{"compound": "ordered Ta₀.₇₅Nb₀.₂₅S₁.₇₅Se₀.₂₅", "space_group": "#156", "system": "Cl_Se, substituted fraction x = 1/4", "method": "r2SCAN+D3(BJ)", "remark": "doubtful: the cells may differ in a second way, such as a distortion that only some of them made, so their differences needn't come from the stated change", "density of states within about 0.4 eV of the Fermi energy [states/eV per atom]": 0.517}
{"compound": "Co", "space_group": "Fm-3m", "system": "Al substituting for Co, 1 in 27", "method": "PBE", "density of states within about 0.4 eV of the Fermi energy [states/eV per atom]": 1.132, "spin polarization P close to the Fermi level [%]": -64.95, "total spin moment per cell [Bohr magnetons]": 40.97, "maximum local spin moment [Bohr magnetons]": 1.646}
{"compound": "C6 Hf1 Nb3 Ti2(100) surface", "space_group": "#12", "system": "19.9 Å slab", "method": "PET-OMat-S (machine-learned potential)", "surface energy γ [J m⁻²]": 1.48}
{"compound": "3C-SiC", "system": "B_C, substituted fraction x = 1/27", "method": "PBEsol", "remark": "doubtful: the moment doesn't fit the electron count, so bands are partly filled on this k-mesh", "total spin moment per cell [Bohr magnetons]": 0.778, "maximum local spin moment [Bohr magnetons]": 0.049}
{"compound": "Al1 In1 N1 Sb1", "space_group": "#156", "system": "neutral Sb_Al, 36-atom supercell", "method": "r2SCAN+rVV10", "density of states within about 0.4 eV of the Fermi energy [states/eV per atom]": 0.232}
{"compound": "rock-salt KH(110) surface", "system": "7.9 Å slab", "method": "LAK", "computed minimum direct band gap [eV]": 3.448}
{"compound": "As6 B5 Ga1", "space_group": "#8", "system": "neutral Ga_B (site 4 of 5), 36-atom simulation cell, with respect to the elemental phases", "method": "PBE", "defect formation energy [eV]": 0.47}
{"compound": "N1 Ni3 Ru1(010) surface", "space_group": "#12", "system": "8.9 Å slab", "method": "PBE", "density of states within about 0.2 eV of the Fermi energy [states/eV per atom]": 0.986}
{"compound": "Al1 Co1 In1 Mn1", "space_group": "#74", "method": "revPBE", "remark": "doubtful: it includes the strain energy of another functional's geometry", "mixing energy relative to MnCoAl₂ and MnCoIn₂ in the P4/mmm structure [meV per atom]": 103.1}
{"compound": "W2MoSi6", "space_group": "Immm", "method": "PET-OMAD-S (machine-learned potential)", "mean atomic volume [Å3/atom]": 13.3}
{"compound": "Al2 C2 Ta3 Ti1", "space_group": "#156", "system": "B_C (next to 6 Ta), substituted fraction x = 1/8", "method": "PBEsol", "energy of substitution [eV]": 0.35}
{"compound": "CuAu-I ordered In₀.₅Ga₀.₅As", "space_group": "#115", "system": "Ge_In, substituted fraction x = 1/8", "method": "PBEsol", "lattice constant a [Å]": 4.148, "unit cell dimension c [Å]": 5.900, "average distance from the dopant site to its 4 nearest neighbors [Å]": 2.512, "atomic volume change ΔΩ/Ω0 [%]": -0.402}
{"compound": "TiRhCoAl", "space_group": "P4mm", "system": "(110) surface, 6.4 Å film", "method": "PBEsol", "work function φ [eV]": 4.74}
{"compound": "FeMoSi2", "space_group": "P21", "system": "(100) surface, 13.9 Å film", "method": "r2SCAN+rVV10", "density of states within about 0.2 eV of the Fermi energy [states/eV per atom]": 0.579, "spin polarization P close to the Fermi level [%]": -19.68, "maximum local spin moment [Bohr magnetons]": 2.234}
{"compound": "GeO", "system": "sheet", "method": "r²SCAN", "ionization potential [eV]": 6.07}
{"compound": "S1 Se2 Zn3(101̄0) surface", "space_group": "#186", "system": "10.3 Å slab", "method": "PET-OMAD-S (machine-learned potential)", "surface energy γ [J m⁻²]": 0.36}
{"compound": "Ga3 S1 Se2", "space_group": "#8", "method": "PET-OMat-S+D3(BJ) (machine-learned potential)", "mean atomic volume [Å3/atom]": 23.6}
{"compound": "Co5 Pt1(001) surface", "space_group": "#10", "system": "6.1 Å slab", "method": "PBEsol", "average nearest-neighbor distance [Å]": 2.467, "vertical distance between the film's topmost and bottommost nuclei [Å]": 4.168, "min. internuclear distance [Å]": 2.450}
{"compound": "ordered ZnSnP₁.₅As₀.₅", "space_group": "#5", "system": "S_P (site 2 of 2), doped with 8.33% sulfur and biaxially strained by -1% in the (010) plane (tetragonal {100})", "method": "PBE", "computed widest gap in the density of states around EF [eV]": 0.299, "computed electronic gap between occupied and empty levels [eV]": 0.000}
{"compound": "ordered W₀.₅Mo₀.₅SSe", "space_group": "#187", "system": "neutral V_W, 24-atom supercell", "method": "PBE+D3(BJ)", "average outward movement of the atoms coordinating the defect site [Å]": 0.023, "maximum host-atom displacement Δr_max [Å]": 0.081}
{"compound": "NaCuO2", "space_group": "C2/m", "method": "PBE", "computed widest gap in the density of states around EF [eV]": 0.479, "computed electronic gap between occupied and empty levels [eV]": 0.479}
{"compound": "Al1 B1 Ga2 N4", "space_group": "#6", "system": "neutral V_B, 32-atom supercell", "method": "LAK", "total spin moment per cell [Bohr magnetons]": 3, "maximum local spin moment [Bohr magnetons]": 0.545}
{"compound": "CuPt-ordered In₀.₅Ga₀.₅Sb", "space_group": "#160", "system": "neutral V_In, 28-atom simulation cell, with respect to the elemental phases", "method": "SevenNet-0 (machine-learned potential)", "defect formation energy [eV]": 1.19}
{"compound": "LiCa4B3N6", "space_group": "Im-3m", "experiment": "volume = 12.86 Å³/atom (diffraction)", "method": "PBEsol", "mean atomic volume [Å3/atom]": 12.5}